Calculated properties

According to DFT-PBE, AuZn (P6$_3$/mmc, hexagonal) has a heat of formation of -0.16 eV atom⁻¹. In experiments on AuZn (Pm-3m), the formation enthalpy is -46.1 kJ/mol (298 K).

According to PET-OMAD-S (machine-learned potential), a (11$\bar{2}$0)-oriented surface of In$_2$AlAs$_2$Sb (P3m1, trigonal) (4.3 Å thick film) has a surface formation energy of 0.43 J m-2.

At the r²SCAN+D3(BJ)-ATM level, caesium bismuth bromide perovskite shows a heat of formation of -1.61 eV atom⁻¹.

At the DFT-PBE level, a (100)-oriented surface of TiVO$_4$ (P$\bar{4}$2$_1$m, tetragonal) (9.2 Å thick film) shows a surface formation energy of 0.47 J m-2.

At the PET-OMat-S+D3(BJ) (machine-learned potential) level, WSSe (Cm) shows a heat of formation of -0.75 eV atom⁻¹.

At the MACE-MPA-0 (machine-learned potential) level, a (110)-oriented surface of zincblende SnGe (H-terminated 8.8 Å slab) shows an excess energy per unit surface area vs. the bulk and free H$_2$ molecules of 0.374 J m-2.

At the DFT-PBE level, Ta$_3$AlC$_2$ (P6$_3$/mmc, hexagonal) shows an electronic DOS in a window of about ±0.4 eV centered on the Fermi energy of 0.189 states/eV per atom.

At the optB88-vdW level, the (110) surface of Mo (Im-3m) (19.8 Å film) shows an E$_{vac}$ − E$_F$ of 4.81 eV. Measurements on it find a work function of 4.95 eV ((110) face).